{"compound": "Tl2NiF6", "space_group": "P42/mmc", "method": "hybrid DFT (HSE06)", "calculated direct gap Eg^dir [eV]": 3.42, "mass per unit volume [g/cm³]": 6.51, "decomposition energy (negative if stable) [meV/atom]": 59}
{"compound": "nickel oxide", "space_group": "P6_3/mmc", "method": "hybrid DFT (HSE06)", "calculated direct gap Eg^dir [eV]": 4.50, "mass per unit volume [g/cm³]": 6.76, "lab value": "NiO (Fm-3m): density 6.8 g/cm³ (theoretical density); NiO (R-3m): band gap 4.0 eV (powder, O K-edge x-ray emission and absorption)"}